SevenNet-0 (machine-learned potential) predicts that MgHg2Zn3S6 in Cm has a bulk modulus K of 56 GPa.
DFT-PBEsol gives A15 Ti3Ir in Pm-3n ((001) in-plane biaxial strain of +2.4%) an electronic density of states near the Fermi level (within about 0.2 eV) of 1.236 states/eV per atom, a strain-induced change in total energy of 4.663 meV/atom and a ⟨σ∥⟩ (tension positive) of 2.618 GPa.
PBEsol+D3(BJ) predicts that rock-salt cadmium sulfide (under uniaxial strain of +1% in the [111] direction) has a strain-induced change in total energy of 0.498 meV/atom and an applied uniaxial stress (σ > 0 for tension) of 0.927 GPa.
DFT-r2SCAN predicts that LaAsS2 in Cm (remark: doubtful) has a static dielectric constant ε0 of 12.6.
DFT-r2SCAN predicts that rhombohedral ordered Sc0.5In0.5N in R-3m (under 15 GPa pressure) has a lattice parameter along the a axis of 3.198 Å, a lattice parameter c of 15.32 Å, a ρ_calc of 6.894 g/cm³, an average nearest-neighbor distance of 2.229 Å, a distance from indium to the closest atom in its first coordination shell of 2.277 Å and a longest In–X distance (X = first-shell neighbor) of 2.277 Å.
PBEsol+D3 gives rhombohedral ordered Ba0.5Ca0.5S in R-3m a formation energy from the elements of -2.36 eV/atom.
r²SCAN+D3(BJ) gives rhombohedral Bi1 In1 Se3 in R3m (under 3 GPa pressure) a frequency of the lowest Γ-point optical mode (negative values denote imaginary frequencies) of 48.25 1/cm.
EAM (force field) gives monoclinic Au1 Pd3 Pt8 in C2/m a bulk modulus K of 258 GPa.
SOGGA predicts that ScAl3N4 in Amm2 (-0.8% uniaxial strain along [010]) has a strain-induced change in total energy of 0.489 meV/atom and an applied uniaxial stress (σ > 0 for tension) of -1.664 GPa.
DFT-PBEsol predicts that Zr4CdSiC2 in P-6m2 (on the lattice of Zr4InSiC2) has a calculated energy gap of 0.00 eV.
DFT-PBEsol predicts that tetragonal Ir2 Zn1 Zr1 in P4/mmm ((110) in-plane biaxial strain of -0.75%) has a frequency of the lowest Γ-point optical mode (negative values denote imaginary frequencies) of 126.1 1/cm.
DFT-HSE06 gives Mg3ZnSi2O8 in Cm (+1% uniaxial strain along [001]) a calculated minimum vertical band gap of 5.726 eV, a strain-induced change in total energy of 0.834 meV/atom and an applied uniaxial stress (σ > 0 for tension) of 3.046 GPa.
PET-OMat-S (machine-learned potential) gives AuGaSe2 in I-42d a Γ-point frequency of the computational cell's topmost phonon branch of 219.6 1/cm.
GW (G0W0 from r²SCAN) predicts that tetragonal ordered Sn0.375Si0.625 in I-42m has a calculated minimum vertical band gap of 1.108 eV.
LAK gives trigonal S3 Se1 Sn1 V1 in P3m1 a net magnetic moment μ of 0.17 μB per atom.
revTPSS gives tetragonal Al2 Cu1 Sc1 in P4/mmm a cell volume per atom of 15.9 Å³/atom.
DFT-HSE06 predicts that orthorhombic Ga3 Ge1 Se2 in Immm has a formation energy from the elements of -0.21 eV/atom.
HSE12s gives rhombohedral Cr1 Mo2 O6 V1 in R3 (under 6 GPa pressure) a cell volume per atom of 9.3 Å³/atom.
rev-vdW-DF2 predicts that monoclinic C2 O4 Si1 in C2/c has a directional harmonic mean hole mass ⟨1/mh*⟩⁻¹ of 3.163 m_e.
DFT-PBEsol predicts that rhombohedral ordered In0.75Al0.25Sb0.5As0.5 in R3m (remark: without LO-TO splitting) has a top zone-centre optical mode of 335 1/cm.
DFT-PBEsol predicts that ZnGa2SeSTe2 in P1 has a CBM effective mass of 0.14 m_e.
DFT-PBEsol predicts that Na2AsPS4 in P1 has a bulk modulus K of 19 GPa.
DFT-PBEsol predicts that rhombohedral In1 S1 Sc2 in R3m has a cell volume per atom of 20.3 Å³/atom.
In experiments on Nb3Rh (Pm-3n), the volume is 16.73 Å³/atom (diffraction). DFT (LDA) gives A15 Nb3Rh a cell volume per atom of 16.3 Å³/atom.
BLYP predicts that Zr3VC4 in Cmmm has an electronic density of states near the Fermi level (within about 0.2 eV) of 0.393 states/eV per atom.
r²SCAN+rVV10 predicts that trigonal ordered Ge0.25Sn0.75S1.75Se0.25 in P3m1 has a ρ_calc of 4.473 g/cm³, an average nearest-neighbor distance of 2.548 Å, a lattice parameter along the a axis of 3.623 Å, a lattice parameter c of 23.91 Å and an avg. NN distance at the Ge site (6 neighbors) of 2.477 Å.
DFT-r2SCAN predicts that tetragonal Ba1 Ca1 Mg1 in I4mm ((110) in-plane biaxial strain of -1%) has a cell volume per atom of 41.6 Å³/atom.
DFT-HSE06 gives PtTe5 in Cmmm (remark: doubtful: it includes the strain energy of another functional's geometry) a formation energy from the elements of -0.15 eV/atom.
TM gives tetragonal Be1 Os1 Pb1 in I4mm a cell volume per atom of 15.5 Å³/atom.
RPA@r²SCAN gives HfZrB2 in Amm2 a HfB–ZrB mixing energy (Cmcm endmembers as reference) of 2.803 meV/atom.
Measurements on ZnTe (F-43m) find a thermal conductivity of 18 W/(m K) (300 K). DFT-r2SCAN predicts that ZnTe in F-43m has an average lattice thermal conductivity at room temperature of 19.84 W m⁻¹ K⁻¹ and a directionally averaged lattice thermal conductivity at room temperature without isotope scattering of 20.78 W m⁻¹ K⁻¹.
SOGGA predicts that tetragonal Ge1 In2 O1 in I-42d has a cell volume per atom of 21.3 Å³/atom.